DFT-r2SCAN predicts that Si₂O₉P₂ (space group I4/m) has a net magnetic moment of 0.00 μB/atom.
DFT (LDA) gives Ba2NiH6 (space group Fm-3m) a formation energy of -0.59 eV/atom.
DFT-r2SCAN predicts that Ru₂RbP₂ (space group I4/mmm) has a phonon-limited resistivity at 300 K along the best direction in r2SCAN of 16.36 μΩ cm, a ratio of the highest to the lowest resistivity by direction in r2SCAN of 6.19, a phonon-limited resistivity at 77 K by Ziman's formula in r2SCAN of 2.36 μΩ cm, a rise of the phonon-limited resistivity with temperature at 300 K in r2SCAN of 0.41 % per K, a Drude lifetime of the electrons at 300 K of 20.0 fs and a plasma energy in r2SCAN of 3.28 eV.
DFT-r2SCAN gives Pb6Sb6S17 (space group P21212) a net magnetic moment of 0.00 μB/atom.
r2SCAN+U predicts that LiMnF4 (space group P21/c) has a formation energy of -2.94 eV/atom.
r2SCAN, quasi-harmonic to first order gives Cu₂CaS₂ (space group P-3m1) a mean linear thermal expansion at 300 K by r2SCAN of 20.6 10⁻⁶/K, a mean Grüneisen parameter at 300 K by r2SCAN of 2.23 and a thermal pressure coefficient at 300 K by r2SCAN of 5.01 MPa/K.
DFT-HSE06 gives LuLiTe₂ (space group P-3m1) a computed least direct gap of 2.70 eV.
r2SCAN+rVV10 with independent particles and HSE06's gap, at long wavelengths predicts that Si₂CN₄ (space group Aea2) has a long-wave birefringence by independent particles of 0.446 and a long-wave refractive index by independent particles of 1.83.
r2SCAN+rVV10 predicts that Ag₂BaSiS₄ (space group I-42m) has a density of 4.67 g/cm³, an energy above competing phases of -25 meV/atom and a cohesive energy of 4.28 eV/atom.
DFT-r2SCAN predicts that MoRbO₂N (space group Cm) has a formation energy of -1.59 eV/atom.
r2SCAN+rVV10 gives SrSnO3 (space group R-3) a formation energy of -2.49 eV/atom.
DFT-r2SCAN predicts that GaMg₆Li (space group Amm2) has a formation energy of -0.05 eV/atom.
DFT-PBE predicts that ScZnGe (space group Pnma) has a volume of 17.7 Å³/atom.
r2SCAN+rVV10 predicts that Ga₇As₅Se₂I₂ (space group Imm2) has a density of 5.14 g/cm³, an energy above competing phases of 0 meV/atom and a cohesive energy of 3.32 eV/atom.
DFT-r2SCAN predicts that Ir₂In₃CuS₈ (space group Imm2) has a volume of 20.0 Å³/atom.
DFT-HSE06 predicts that PbTlI₃ (space group Cmcm) has a computed least direct gap of 2.79 eV. Measurements on it find a band gap of 2.3 eV.
rev-vdW-DF2 gives CdBiI₂ (space group R-3m) a density of 6.49 g/cm³ and an energy above competing phases of 31 meV/atom.
DFT-r2SCAN predicts that Pb₂Pd₃S₂ (space group R-3m) has a volume of 20.8 Å³/atom.
r2SCAN+D4 predicts that NbS₂Br₂ (space group P-1) has a density-of-states mass of the electrons of 3.02 mₑ, an electrons' least distance to the next band, among the states near their edge of 0.42 eV, an electron mass in the lightest direction of 0.74 mₑ, an electron mass in the heaviest direction of 17.59 mₑ, an electrons' distance to the next band at their edge of 0.61 eV and a density-of-states mass of the holes of 5.22 mₑ.
Boltzmann equation in PET-MAD, on a structure that the potential relaxed and DFT didn't gives VCu₂KS₄ (space group Ama2) (temperature: 300) a mean lattice thermal conductivity at 300 K by the Boltzmann equation in a learned potential of 0.52 W/(m K), a lattice thermal conductivity in its best direction at 300 K by the Boltzmann equation in a learned potential of 0.85 W/(m K), a lattice thermal conductivity in its worst direction at 300 K by the Boltzmann equation in a learned potential of 0.33 W/(m K), a ratio of the best direction's lattice thermal conductivity to the worst's at 300 K by the Boltzmann equation in a learned potential of 2.59, a mean lattice thermal conductivity with one isotope of each element at 300 K by the Boltzmann equation in a learned potential of 0.52 W/(m K) and a mean width of the phonons, as a share of their frequency, at 300 K by the Boltzmann equation in a learned potential of 6.0 %.
DFT-HSE06 predicts that AlCuLi₂As₂ (space group P-4m2) has a computed least direct gap of 1.40 eV.
DFT-HSE06 predicts that ilmenite-type TiCdO₃ has a computed least direct gap of 4.77 eV. In the lab, TiCdO3 (R-3) shows a band gap of 4.03 eV (film, 174.85 nm, UV-Vis transmission).
DFT-HSE06 predicts that Na₃Nb₃O₁₂B₂ (space group P-62m) has a computed band gap of 3.44 eV.
DFT-r2SCAN gives MgHg2TeO6 (space group R-3) a strongest infrared line of 408 cm⁻¹, a strength of the strongest infrared line of 2833 km/mol per formula unit, a strength per volume of all the infrared lines of 58.69 km/mol per Å³, a share of the strongest infrared line in the strength of all of 40 % and a highest vibration at Γ, without the longitudinal shift of 704 cm⁻¹.